BaPd2Ga (P63/mmc) by r²SCAN+SOC -> heat of formation -0.71 eV per atom
PbCd3Se2Te2 (Cm), Sb substituting for Se (4-fold site), 1 in 8 by r²SCAN+rVV10 -> substitution energy E_sub 2.00 eV
Ta3Nb2VC6 (C2/m, #12), (010) surface plane, 14.0 Å film by BEEF-vdW (remark: doubtful: it includes the strain energy of another functional's geometry) -> surface formation energy 3.28 J m-2
BaLaCuS3 (Pnma), Zn substituting for Cu, 1 in 8 by AM05 (remark: doubtful: it includes the strain energy of another functional's geometry) -> substitution energy E_sub 0.18 eV
Al3In2GaP4As2 (Cm, #8) by LAK (remark: doubtful: it includes the strain energy of another functional's geometry) -> mixing enthalpy with respect to Cm In5GaP4As2 and Cm Al5GaP4As2 13.55 meV/atom
HfTiSnS6 (Cm, #8) by HSE06+D3 -> average distance from S to its 3 nearest neighbors 2.506 Å
Cu4ZnSn (F-43m, #216), Sn-site Ga (GaSn), 1 in 4 by r²SCAN+rVV10 (remark: doubtful) -> substitution energy E_sub 0.24 eV
MgAu5Al (P4/mmm, #123), Au-site Cu (CuAu) (12-fold site), 1 in 20 by AM05 (remark: doubtful: it includes the strain energy of another functional's geometry) -> substitution energy E_sub 0.39 eV
Ca2HFBr2 (P-4m2, #115) by r²SCAN+D3(BJ) -> volume per atom 19.6 Å³/atom
Zr5CoPb3 (P63/mcm), Ni substituting for Co, 1 in 4 by r2SCAN meta-GGA (remark: doubtful: a missing or small moment may come from starting with too little spin, or none) -> substitution energy E_sub -0.37 eV
iron thiochromite (C2/m, #12), (001) surface plane, 10.2 Å film by DFT (PBEsol) (remark: doubtful: the result may have an error that comes from the set-up or the analysis) -> WF 4.99 eV
samarium ferrite (Pnma, #62) by r2SCAN meta-GGA -> heat of formation -2.57 eV per atom [observed: formation enthalpy = -1367 kJ/mol (compiled experimental thermochemistry)]
calcium dioxide (Immm, #71) by DFT (PBEsol) -> volume per atom 12.5 Å³/atom
SrCaNF (R3m, #160), (11-20) surface plane, 5.4 Å film by r2SCAN meta-GGA -> surface formation energy 1.20 J m-2
Ca4Ga2Al (R-3m) by MACE-MPA-0 (machine-learned potential) -> elastic stiffness constant C44 20.40 GPa, ν_VRH 0.219, speed of sound (longitudinal, polycrystalline) 4.409 km s⁻¹, polycrystalline transverse sound velocity 2.646 km s⁻¹, θ_D from the mean sound velocity 286.9 K
HfZr3S8, S-site Te (TeS) (next to 3 Zr) in a sheet, 1 in 24 by r2SCAN meta-GGA -> CBM depth below vacuum 5.24 eV
Ti4ZnN2 (Cmcm, #63), neutral Zn-on-Ti antisite defect (ZnTi) (14-fold site), 42-atom cell, from the pure elements by DFT-LDA (remark: doubtful: it includes the strain energy of another functional's geometry) -> formation energy 2.13 eV
InGaSe2 (P3m1, #156), nanosheet, 2 layers by DFT-LDA -> calculated lowest direct band-gap energy E_dir 0.967 eV
lautite (CuAsS) (Pnma, #62), As-site Pb (PbAs), 1 in 16 by HSE06 hybrid DFT -> substitution energy E_sub 0.57 eV
HfTa5C6 (P4/mmm), neutral Ta vacancy (site 1 of 3), 48-atom cell by r2SCAN meta-GGA -> density of states within about 0.4 eV of the Fermi energy 0.265 states/eV per atom
Nb3W6Ta2Mo (Immm, #71) by DFT (PBEsol) -> density of states within about 0.4 eV of the Fermi energy 0.568 states/eV per atom, Voigt–Reuss–Hill shear modulus 104.3 GPa, Young's modulus (Voigt–Reuss–Hill average) 276.6 GPa, highest Γ-point phonon frequency of the simulation cell 263.9 cm^-1, mixing enthalpy with respect to Immm NbW2Mo and Immm NbW2Ta -6.926 meV/atom, ν_VRH 0.326
Sc3Ge2 (R-3, #148), Sc-site Ta (TaSc) (13-fold site), 1 in 18 by BEEF-vdW -> density of states within about 0.4 eV of the Fermi energy 0.749 states/eV per atom
HgZnSeTe (P3m1), (11-20) surface, 10.7 Å film by HSE06 hybrid DFT -> calculated lowest direct band-gap energy E_dir 1.473 eV
BaSrTiSe4 (P2_1/m, #11), Ti-site Nb (NbTi), 1 in 4 by PBEsol+SOC -> total spin moment per cell 0.991 Bohr magnetons, largest atomic spin magnetic moment 0.528 Bohr magnetons, magnitude of the largest atomic orbital magnetic moment 0.035 Bohr magnetons
Ca3ScCoO6 (R-3c, #167), Co-site Sn (SnCo), 1 in 4 by DFT (PBEsol) -> total spin moment per cell 1 Bohr magnetons, largest atomic spin magnetic moment 0.435 Bohr magnetons
RbAlF2Cl2 (P4/mmm) by DFT (PBEsol) -> B_0 55 GPa
TiAgIn (P6_3/mmc, #194), (11-20) surface plane, 4.6 Å film by r2SCAN meta-GGA -> density of states within about 0.2 eV of the Fermi energy 1.008 states/eV per atom
TaNb2As (I-4, #82) by r2SCAN meta-GGA -> calculated band gap E_g 0.00 eV
Mo3Se4 (R-3), C substituting for Se (3-fold site), 1 in 16 by r²SCAN+D3(BJ)-ATM -> calculated max. energy gap near E_F 0.876 eV, calculated energy gap between occupied and unoccupied states 0.000 eV [observed: undoped Mo3Se4 (Chevrel phase, R-3): band gap = 0 eV (a metal, no gap)]
Mo4S5Se2Te, Se-site Sb (SbSe) (site 2 of 2) in a sheet, 1 in 8 by DFT (PBEsol) -> calculated max. energy gap near E_F 1.259 eV, calculated energy gap between occupied and unoccupied states 0.090 eV
Sn3SeTe2 (P-3m1, #164), Se-site Cl (ClSe), 1 in 4 by HSE06 hybrid DFT (remark: doubtful) -> total spin moment per cell 0.000 Bohr magnetons, largest atomic spin magnetic moment 0.000 Bohr magnetons
Ti3Nb2W2N7 (P3m1), Pb substituting for W (site 2 of 2), 12.5% Pb by DFT (PBEsol) -> density of states within about 0.4 eV of the Fermi energy 0.402 states/eV per atom